{"formula": "potassium nickel selenide (KNi2Se2)", "sg": "I4/mmm", "case": "(100) facet, 3.9 Å thick film", "xc": "MACE-MPA-0 (machine-learned potential)", "surface energy [J/m2]": 0.2}
{"formula": "diamond-cubic Ge", "sg": "Fd-3m", "case": "(111) surface, 16.6 Å film, hydrogen-capped", "xc": "PBE", "ionization potential [eV]": 4.4}
{"formula": "hexagonal niobium disilicide(0001) slab", "case": "4.4 Å thick film", "xc": "PBEsol", "mean distance to the nearest neighbour [Å]": 2.543, "distance between the film's outermost nuclei [Å]": 2.327, "shortest distance between two atoms [Å]": 2.543}
{"formula": "Th-Ag compound ThAg2", "sg": "P6/mmm", "xc": "r²SCAN+SOC", "mean Fermi velocity [10⁵ m/s]": 4.487}
{"formula": "ordered Sr0.5Ca0.5Mo0.5W0.5O4", "sg": "I-4", "xc": "PBEsol", "remark": "doubtful: it includes the strain energy of another functional's geometry", "energy of mixing from SrCaW2O8 and SrCaMo2O8 in the I-4 structure [meV/atom]": -0.570}
{"formula": "copper cadmium titanium sulfide (Cu2CdTiS4)", "sg": "I-42m", "case": "(100) facet, 13.6 Å thick film", "xc": "PBEsol", "ionization potential [eV]": 6.2}
{"formula": "InGaS2", "sg": "R3m", "case": "sheet, 2 layers", "xc": "rev-vdW-DF2", "remark": "doubtful", "electron affinity [eV]": 4.7}
{"formula": "ordered In0.4Al0.6Sb", "sg": "Cm", "case": "Pb_In center (site 1 of 2), 1/6 substitution", "xc": "PBE", "lattice constant a [Å]": 7.851, "lattice constant b [Å]": 4.523, "lattice constant c [Å]": 18.80, "mean distance from the doped site to its 4 nearest neighbours [Å]": 2.971, "change in volume per atom [%]": 1.439}
{"formula": "strontium silver arsenide (SrAg2As2)", "sg": "P4/nmm", "xc": "PET-OMat-S (machine-learned potential)", "volume [Å³/atom]": 23}
{"formula": "zirconium ditelluride", "sg": "P-3m1", "case": "2D form, layer count 2", "xc": "LDA", "cleavage energy [J/m2]": 0.4}
{"formula": "ordered InGa0.5Al1.5PN2", "sg": "P1", "xc": "PBE", "computed band gap [eV]": 1.4}
{"formula": "manganese bismuth telluride (MnBi2Te4)", "sg": "R-3m", "case": "2D form, 1L", "expt.": "MnBi2Te4 (R-3m): band gap 0.06 eV (film, 2 layers, 7 eV laser ARPES)", "xc": "optB88-vdW", "computed band gap [eV]": 0.8}
{"formula": "WC-type NbN", "sg": "P-6m2", "case": "(11-20) surface, 4.4 Å film", "xc": "PBEsol", "surface energy [J/m2]": 3.2}
{"formula": "CsCl-type MgPd", "xc": "SCAN", "density of states within about 0.4 eV of the Fermi level [states/eV per atom]": 0.350}
{"formula": "Fe3CoPdNi", "sg": "Amm2", "case": "(010) surface, 5.6 Å film", "xc": "r²SCAN+rVV10", "remark": "doubtful: it includes the strain energy of another functional's geometry", "surface energy [J/m2]": 2.6}
{"formula": "ordered Mg2Sn0.5Si0.5O4", "sg": "F-43m", "xc": "r²SCAN+D3(BJ)-ATM", "volume [Å³/atom]": 10}
{"formula": "SnPb2Si3Ge6", "sg": "P31m", "case": "(10-10) surface, 12.4 Å film", "xc": "PBEsol", "surface energy [J/m2]": 0.6}
{"formula": "Mn-Ni-Au compound Mn2NiAu", "sg": "P4/mmm", "xc": "PBE", "density of states within about 0.2 eV of the Fermi level [states/eV per atom]": 0.691, "mean Fermi velocity [10⁵ m/s]": 4.458, "spin polarisation near the Fermi level [%]": -50.16, "largest spin moment on one atom [μB]": 3.720}
{"formula": "TiSiC2", "sg": "R3m", "xc": "LAK", "hole mass (harmonic mean over directions) [m_e]": 1.429}
{"formula": "ordered Sn0.625Si0.375", "sg": "Cm", "xc": "r²SCAN", "lattice constant a [Å]": 16.14, "lattice constant b [Å]": 4.328, "lattice constant c [Å]": 7.509, "β of the conventional cell [°]": 117.6}
{"formula": "HfRh3", "sg": "Pm-3m", "case": "Ti substituting for Hf, 1 in 8", "xc": "rev-vdW-DF2", "density of states within about 0.4 eV of the Fermi level [states/eV per atom]": 0.926}
{"formula": "TiVSi4", "sg": "F222", "case": "(110) surface, 8.1 Å film", "xc": "LDA", "density of states within about 0.2 eV of the Fermi level [states/eV per atom]": 0.686}
{"formula": "strontium cadmium arsenide (SrCd2As2)", "sg": "P-3m1", "xc": "SevenNet-l3i5 (machine-learned potential)", "volume [Å³/atom]": 27}
{"formula": "strontium subnitride", "sg": "R-3m", "case": "B_N center, with 25% boron", "xc": "PBEsol", "lattice constant a [Å]": 3.932, "mean distance from the doped site to its 6 nearest neighbours [Å]": 2.751, "change in volume per atom [%]": 6.176}